{"formula": "LaH2", "sg": "Fm-3m", "case": "on the lattice of LuH2", "xc": "DFT (LDA)", "density of states N(E) averaged over approximately E_F ± 0.2 eV [states/eV per atom]": 0.215, "average Fermi velocity [10⁵ m/s]": 7.456, "single-crystal elastic constant C11 [GPa]": 153.0, "single-crystal elastic constant C12 [GPa]": 203.3, "single-crystal elastic constant C44 [GPa]": -10.41}
{"formula": "orthorhombic IrCu", "sg": "Cmmm, #65", "xc": "WC", "density of states N(E) averaged over approximately E_F ± 0.2 eV [states/eV per atom]": 1.077, "average Fermi velocity [10⁵ m/s]": 3.836}
{"formula": "PbSi4C4Sn", "sg": "P3m1", "xc": "DFT-r2SCAN", "density of states N(E) averaged over approximately E_F ± 0.2 eV [states/eV per atom]": 0.157}
{"formula": "hexagonal InMnO3", "sg": "P63/mmc, #194", "case": "biaxially strained by -1.6% in the (0001) plane", "xc": "TPSS", "remark": "not the ground state", "density of states N(E) averaged over approximately E_F ± 0.2 eV [states/eV per atom]": 0.161, "spin polarisation near the Fermi level [%]": -7.03, "largest local spin magnetic moment μ_spin [μ_B]": 3.385, "expt.": "unstrained InMnO3 (hexagonal manganite, P63cm): ordered moment = 3.25 μB (for Mn, 1.5 K, neutron powder diffraction)"}
{"formula": "tetragonal La2TiScO6", "sg": "P4/mmm, #123", "xc": "DFT (LDA)", "density of states N(E) averaged over approximately E_F ± 0.2 eV [states/eV per atom]": 0.367}
{"formula": "orthorhombic In4NAs3", "sg": "Pmm2, #25", "xc": "TPSS", "density of states N(E) averaged over approximately E_F ± 0.2 eV [states/eV per atom]": 0.044}
{"formula": "hexagonal MoVS2Se2", "sg": "P-6m2, #187", "case": "ε_biax = +1.5% in the (0001) plane, all other strains zero", "xc": "PBE+rVV10L", "density of states N(E) averaged over approximately E_F ± 0.2 eV [states/eV per atom]": 0.410, "spin polarisation near the Fermi level [%]": -52.32, "largest local spin magnetic moment μ_spin [μ_B]": 0.684}
{"formula": "tetragonal ordered Si1.5Ge0.5C", "sg": "I-4m2, #119", "case": "ε_biax = -4.5% in the (001) plane, all other strains zero", "xc": "DFT-PBEsol", "density of states N(E) averaged over approximately E_F ± 0.2 eV [states/eV per atom]": 0.212, "⟨σ_∥⟩ (tension positive) [GPa]": -17.98}
{"formula": "cubic TiMoCo2", "sg": "Fm-3m, #225", "xc": "DFT-r2SCAN", "density of states N(E) averaged over approximately E_F ± 0.2 eV [states/eV per atom]": 0.589, "average Fermi velocity [10⁵ m/s]": 3.449, "spin polarisation near the Fermi level [%]": 51.53, "largest local spin magnetic moment μ_spin [μ_B]": 1.650}
{"formula": "rhombohedral Li2Cd2NAs", "sg": "R3m, #160", "case": "fixed Li2Cd2NP cell", "xc": "DFT-PBE", "density of states N(E) averaged over approximately E_F ± 0.2 eV [states/eV per atom]": 0.090}
{"formula": "CdI2-type platinum diselenide", "case": "biaxially strained by +1.5% in the (0001) plane", "xc": "DFT-PBE", "density of states N(E) averaged over approximately E_F ± 0.2 eV [states/eV per atom]": 0.233, "average Fermi velocity [10⁵ m/s]": 4.845}
{"formula": "fcc titanium", "xc": "DFT-PBEsol", "density of states N(E) averaged over approximately E_F ± 0.2 eV [states/eV per atom]": 1.641, "average Fermi velocity [10⁵ m/s]": 3.569, "arithmetic mean of the Voigt and Reuss shear moduli [GPa]": 37.40, "VRH Young's modulus [GPa]": 101.4, "single-crystal elastic constant C11 [GPa]": 141.4, "single-crystal elastic constant C12 [GPa]": 104.5, "expt.": "Ti (P63/mmc): shear modulus = 44.8 GPa (polycrystal, annealed); Ti (α, hcp, P63/mmc): Young's modulus = 116 GPa (annealed)"}
{"formula": "tetragonal PdNiGe", "sg": "P4/nmm, #129", "case": "ε_biax = +3% in the (001) plane, all other strains zero", "xc": "DFT-PBEsol", "density of states N(E) averaged over approximately E_F ± 0.2 eV [states/eV per atom]": 0.184, "energy difference ΔE with respect to the unstrained lattice [meV atom⁻¹]": 26.45, "⟨σ_∥⟩ (tension positive) [GPa]": 10.00}
{"formula": "monoclinic CoPt2NiGe4", "sg": "Pm, #6", "case": "ε_[100] = -1.6%, uniaxial", "xc": "DFT-r2SCAN", "density of states N(E) averaged over approximately E_F ± 0.2 eV [states/eV per atom]": 0.380, "energy difference ΔE with respect to the unstrained lattice [meV atom⁻¹]": 2.003, "axial stress under uniaxial loading (tensile positive) [GPa]": -2.345}
{"formula": "GeGa2Te4", "case": "freestanding sheet", "xc": "DFT-PBE", "density of states N(E) averaged over approximately E_F ± 0.2 eV [states/eV per atom]": 0.252}
{"formula": "GeC", "sg": "P63/mmc", "xc": "GFN1-xTB (tight binding)", "density of states N(E) averaged over approximately E_F ± 0.2 eV [states/eV per atom]": 0.304, "average Fermi velocity [10⁵ m/s]": 4.893, "ΔE (vs. Cm phase) [meV atom⁻¹]": 1032}